{"compound": "Nb4Pd3P8", "space_group": "#115", "system": "under 9 GPa pressure", "method": "GGA-PBE", "calculated band gap [eV]": 0.00}
{"compound": "Pt2Pb7Sn", "space_group": "#8", "method": "GGA-PBEsol", "lattice constant a [Å]": 9.408, "lattice constant b [Å]": 9.389, "lattice constant c [Å]": 5.978, "density [g/cm³]": 12.32, "mean distance to the nearest neighbour [Å]": 2.861, "β of the conventional cell [°]": 90.96}
{"compound": "ordered Sn0.5Ge0.5O2", "system": "two-dimensional structure", "method": "PET-MAD-S 1.6 (machine-learned potential)", "lowest optical phonon at the zone centre (negative if imaginary) [cm⁻¹]": 126.0}
{"compound": "ordered GeS0.25Se0.75", "space_group": "#25", "method": "r2SCAN meta-GGA", "calculated smallest direct gap [eV]": 0.852}
{"compound": "Ba3CdP2O", "space_group": "#123", "method": "PBE0", "calculated band gap [eV]": 1.96}
{"compound": "ordered SnSe0.75S0.25", "space_group": "#221", "system": "fixed Pb4Se3S cell", "method": "MACE-MPA-0 (machine-learned potential)", "shear modulus (Hill average) [GPa]": 19.46, "Young's modulus (Hill average) [GPa]": 48.74, "elastic constant C11 [GPa]": 74.24, "elastic constant C12 [GPa]": 12.13, "elastic constant C44 [GPa]": 14.09, "Poisson's ratio (Hill average)": 0.253}
{"compound": "Ag5MnO4", "space_group": "#31", "method": "r2SCAN meta-GGA", "largest spin moment on one atom [μB]": 3.580}
{"compound": "Nb5N6", "space_group": "#193", "system": "biaxial ε_∥ = +3%, (11-20) plane", "method": "DFT-LDA", "volume [Å³/atom]": 11.2, "experiment": "unstrained Nb5N6 (P63/mcm): volume 11.02 Å³/atom (diffraction)"}
{"compound": "La2RuAlO6", "space_group": "#123", "method": "GGA-PBE", "mean distance to the nearest neighbour [Å]": 2.066, "lattice constant c [Å]": 3.839}
{"compound": "ordered Ta0.25Nb0.75P", "space_group": "#5", "system": "uniaxially strained by -1% along [100]", "method": "PET-OMAD-S (machine-learned potential)", "volume [Å³/atom]": 15.5}
{"compound": "CaMgAsCl", "space_group": "#25", "method": "GGA-PBE", "remark": "doubtful", "shear modulus (Hill average) [GPa]": 25.51, "Young's modulus (Hill average) [GPa]": 62.63, "Poisson's ratio (Hill average)": 0.227, "longitudinal speed of sound in a polycrystal [km/s]": 4.971, "transverse speed of sound in a polycrystal [km/s]": 2.953, "elastic Debye temperature [K]": 333.9}
{"compound": "Pb2TiSnO6", "space_group": "#38", "method": "GGA-PBE", "remark": "doubtful: the cell's symmetry or starting geometry may have kept it from a lower structure", "hole mass (harmonic mean over directions) [m_e]": 0.635}
{"compound": "Zr4MoN5", "space_group": "#166", "method": "MACE-MPA-0 (machine-learned potential)", "bulk modulus [GPa]": 238}
{"compound": "NbAs", "space_group": "#109", "system": "biaxial ε_∥ = +1%, (110) plane", "method": "PET-OMat-S (machine-learned potential)", "energy relative to the unstrained cell [meV/atom]": 3.739, "mean in-plane stress, positive in tension [GPa]": 3.343}
{"compound": "TiP", "space_group": "#225", "method": "AM05", "elastic constant C44 [GPa]": 57.51, "Poisson's ratio (Hill average)": 0.251, "longitudinal speed of sound in a polycrystal [km/s]": 7.796, "transverse speed of sound in a polycrystal [km/s]": 4.495, "elastic Debye temperature [K]": 603.7}
{"compound": "MoCoSi", "space_group": "#189", "system": "uniaxially strained by -0.75% along [11-20]", "method": "GGA-PBE", "density of states within about 0.2 eV of the Fermi level [states/eV per atom]": 1.129, "energy relative to the unstrained cell [meV/atom]": 0.663, "uniaxial stress, positive in tension [GPa]": -2.056}